1. AlNiMoTa in F$\bar{4}$3m, +1.5% [001] uniaxial strain: LDA average DOS within approximately ±0.2 eV of the Fermi level 0.528 states/eV per atom, ⟨v$_F$⟩ 2.316 10⁵ m/s
2. Mn$_3$Zr$_5$ in P4/mmm: LDA average DOS within approximately ±0.2 eV of the Fermi level 1.170 states/eV per atom
3. Ti$_2$Te$_3$ in R$\bar{3}$, ε$_{biax}$ = +1.5% in the (10$\bar{1}$0) plane: PBEsol average DOS within approximately ±0.2 eV of the Fermi level 0.705 states/eV per atom, strain energy 3.991 meV atom⁻¹, avg. in-plane stress (+ = tension) 1.719 GPa
4. metallic lead in Pm$\bar{3}$n: r2SCAN (remark: doubtful: the k-mesh, or the interpolation on it, may be too coarse) average DOS within approximately ±0.2 eV of the Fermi level 0.623 states/eV per atom
5. SbNO$_2$H$_6$ in Cmmm: rev-vdW-DF2 average DOS within approximately ±0.2 eV of the Fermi level 0.670 states/eV per atom
6. gold in I4/mmm: PBEsol average DOS within approximately ±0.2 eV of the Fermi level 0.286 states/eV per atom, ⟨v$_F$⟩ 13.65 10⁵ m/s
7. LiPd$_5$ in Cmmm, keeping the Pd$_5$Cu lattice: SOGGA average DOS within approximately ±0.2 eV of the Fermi level 1.184 states/eV per atom
8. V$_2$Se in P4/nmm, +0.8% [001] uniaxial strain: r2SCAN+D3(BJ) average DOS within approximately ±0.2 eV of the Fermi level 0.758 states/eV per atom, strain energy 0.308 meV atom⁻¹, uniaxial stress σ (positive in tension) 0.738 GPa
9. Mn in Im-3m, at 10 GPa: PBEsol+SOC average DOS within approximately ±0.2 eV of the Fermi level 1.948 states/eV per atom, largest local spin magnetic moment μ$_{spin}$ 0.532 μ_B, maximum on-site orbital magnetic moment (absolute value) 0.000 μ_B, enthalpy with the P63/mmc phase taken as zero 108.6 meV atom⁻¹ [lab value: Mn (I-43m) at ambient pressure: ordered moment = 1.9 μB (for Mn)]
10. Pt$_2$HfSe$_4$Te$_2$ in Cm, ε$_{biax}$ = -2% in the (001) plane: SCAN+rVV10 average DOS within approximately ±0.2 eV of the Fermi level 0.160 states/eV per atom
11. Al$_5$N$_2$P$_2$Sb in R3m, keeping the Ga$_5$N$_2$P$_2$Sb lattice: PBEsol (remark: doubtful) average DOS within approximately ±0.2 eV of the Fermi level 0.228 states/eV per atom
12. ThCr2Si2-type BaRh2As2 in I4/mmm, -1% uniaxial strain along [001]: LDA average DOS within approximately ±0.2 eV of the Fermi level 0.735 states/eV per atom